{"compound": "Ti₂FeGa", "space_group": "F-43m", "system": "lattice parameters set to Mn₂FeGa values", "method": "mBEEF", "remark": "doubtful", "theoretical band gap [eV]": 0.0}
{"compound": "Cu₂ZrSe₂Te", "space_group": "Imm2", "method": "HSEsol", "theoretical band gap [eV]": 1.1}
{"compound": "LiZrRhSn", "space_group": "F-43m", "method": "M06-SX", "theoretical band gap [eV]": 1.9}
{"compound": "Co₉ZnGa₂", "space_group": "P4/mmm", "system": "lattice parameters set to Cu₉ZnGa₂ values", "method": "r²SCAN", "theoretical band gap [eV]": 0.0}
{"compound": "CsCl-type cesium bromide", "space_group": "Pm-3m", "system": "(110) plane strained biaxially by -0.8%", "method": "HSE06", "theoretical band gap [eV]": 5.5, "observed": "unstrained CsBr (CsCl type, Pm-3m): band gap = 7.3 eV (mostly low-temperature values)"}
{"compound": "PtAlIn", "space_group": "P4/nmm", "system": "+0.75% [100] uniaxial strain", "method": "LDA", "theoretical band gap [eV]": 0.0}
{"compound": "MgAg₂TeSe₄", "space_group": "P2/m", "method": "SCAN+rVV10", "theoretical band gap [eV]": 0.0}
{"compound": "Ag₈Al₃Ga₃", "space_group": "Pm", "system": "Pm ordered phase, 58% dissimilar pairs", "method": "HSE06", "theoretical band gap [eV]": 0.0}
{"compound": "C₁₀H₈BCl₂N₂", "space_group": "P-1", "system": "under an applied pressure of 2 GPa", "method": "r2SCAN0", "theoretical band gap [eV]": 1.0}
{"compound": "FeCdGa₅", "space_group": "Ama2", "method": "PBEsol", "theoretical band gap [eV]": 0.0}
{"compound": "Y₃Ga₂Al₂N₇", "space_group": "R3m", "method": "HSE06", "theoretical band gap [eV]": 1.4}
{"compound": "Be₈ZrTa₃", "space_group": "Fmmm", "method": "HSE06", "theoretical band gap [eV]": 0.0}
{"compound": "HfO2", "space_group": "Pca21", "system": "+1.12% shear strain between [010] and [001]", "method": "LAK", "theoretical band gap [eV]": 5.1, "observed": "unstrained HfO2 (monoclinic, P21/c): band gap = 5.7 eV"}
{"compound": "RuCoNiAl₃", "space_group": "P-3m1", "system": "P-3m1 ordered phase, 100% dissimilar pairs", "method": "r²SCAN", "theoretical band gap [eV]": 0.0}
{"compound": "4H hexagonal elemental silver", "system": "-2% [0001] uniaxial strain", "method": "AM05", "theoretical band gap [eV]": 0.0, "observed": "unstrained Ag (phase not stated): band gap = 0 eV (a metal, no gap)"}
{"compound": "Ba₂LaNbO₆", "space_group": "C2/m", "method": "HSE06", "theoretical band gap [eV]": 4.6}
{"compound": "Ti4MnAu3", "space_group": "P4/mmm", "system": "on the lattice of Ti4MnCu3", "method": "LDA", "theoretical band gap [eV]": 0.0}
{"compound": "Cs2K3AuO2Te", "space_group": "P-4m2", "system": "on the lattice of K3Rb2AuO2Te", "method": "HISS", "theoretical band gap [eV]": 2.9}
{"compound": "PdNi3Ge2", "space_group": "P4mm", "method": "HSE06", "theoretical band gap [eV]": 0.0}
{"compound": "Mo₃S₄Se₂", "space_group": "Cm", "method": "LDA", "theoretical band gap [eV]": 0.9}
{"compound": "HgI", "space_group": "I4/mmm", "system": "at 0.5 GPa", "method": "PBEsol+D3(BJ)", "theoretical band gap [eV]": 1.5, "observed": "HgI (I4/mmm): band gap = 2.37 eV (at 300 K, by optical absorption, on a single crystal)"}
{"compound": "Na₄AgI₅", "space_group": "R-3m", "method": "HSE06", "theoretical band gap [eV]": 3.7}
{"compound": "C₈H₄P₂", "space_group": "P2₁/c", "method": "rVV10", "remark": "doubtful: it relaxed to a cell whose proportions differ from the given one's by over 8%", "theoretical band gap [eV]": 1.6}
{"compound": "CsRbCd₂Bi₂", "space_group": "P4mm", "system": "lattice parameters set to CsRbMg₂Bi₂ values", "method": "HSE06", "theoretical band gap [eV]": 0.0}